Compound & Symmetry & Case & Theory & Result & experiment \\
\hline
orthorhombic vanadium tantalum germanide (VTaGe4) & Pmc21 & uniaxially strained by +2% along [001] & rSCAN & density of states within about 0.4 eV of the Fermi level 0.534 states/eV per atom & - \\
Nb2SnO6 & P-3m1 & at 2 GPa & DFT-r2SCAN & volume 11 Å³ per atom & Nb2SnO6 (C2/c) at ambient pressure: volume = 12.87 Å³/atom (diffraction) \\
NaIF2 & R-3m & - & GW (G₀W₀@PBE) & theoretical smallest direct gap 5.885 eV & - \\
PbSnO3 & P4mm & - & GLLB-SC & mean electron mass 0.31 electron masses & - \\